ZrOS in I-4m2, no. 119 / DFT (PBEsol) / formation energy -1.99 eV/atom
Mn2SbPb in P-6m2, no. 187 / DFT (PBE) / lattice constant a 4.136 Å / lattice constant c 5.751 Å / density 8.554 g/cm³ / mean distance to the nearest neighbour 2.778 Å / shortest distance from Pb to its first shell of neighbours 2.807 Å / longest distance from Pb to its first shell of neighbours 2.807 Å
Cs2PdCl6 in Fm-3m, no. 225 / HSE06@PBE / calculated band gap 2.69 eV
RuFe in Pm-3m, no. 221 / DFT (PBE) / volume 12.9 Å³/atom
EuIn2As2 in P63/mmc, +2% uniaxial strain along [1-100] / DFT (PBEsol) / volume 27.1 Å³/atom [observed: unstrained EuIn2As2 (P63/mmc): volume = 27.42 Å³/atom (90 K, diffraction)]
MgO / WC / volume 9.4 Å³/atom [observed: volume = 9.28 Å³/atom (77 K, diffraction)]
AgGaTe2 in P4/mmm, no. 123, pressure: 1 GPa / DFT (PBE) / calculated band gap 0.00 eV [observed: AgGaTe2 (chalcopyrite, I-42d) at ambient pressure: band gap = 1.32 eV (300 K)]
TiWVC2 in R3m, no. 160 / PET-OMat-S (machine-learned potential) / volume 11.2 Å³/atom
YCu2GaO4 in P-3m1 / MACE-MPA-0 (machine-learned potential) / formation energy -1.87 eV/atom
Zr6CN3 in R3, no. 146 / PET-OMAD-S (machine-learned potential) (remark: without LO-TO splitting) / highest zone-center phonon 596 cm-1
Ta2NbWO8 in P2/m / PW91 / density of states within about 0.4 eV of the Fermi level 0.456 states/eV per atom
ordered InP0.5Sb0.5 in R3m, no. 160, uniaxially strained by +1.5% along [0001], zero transverse strain / DFT (r2SCAN) / density of states within about 0.2 eV of the Fermi level 0.028 states/eV per atom
ordered Co2Si0.25Ge0.75 in Imm2, no. 44 / MACE-MPA-0 (machine-learned potential) / volume 11.5 Å³/atom
TiNb2N3 in I4/mmm, no. 139 / DFT (PBEsol) / density of states within about 0.2 eV of the Fermi level 0.464 states/eV per atom
Ga7As3Sb4 in Cm, no. 8 / DFT (r2SCAN) / density 5.450 g/cm³ / mean distance to the nearest neighbour 2.521 Å / lattice constant a 18.23 Å / lattice constant b 4.204 Å / lattice constant c 10.28 Å / β of the conventional cell 111.8 °
ordered Ge0.3125Si0.6875 in Pm, no. 6, ε_biax = +0.5% in the (001) plane / GFN1-xTB (tight binding) / hole mass (harmonic mean over directions) 0.241 m_e / energy relative to the unstrained cell 0.597 meV/atom / mean in-plane stress, positive in tension 0.834 GPa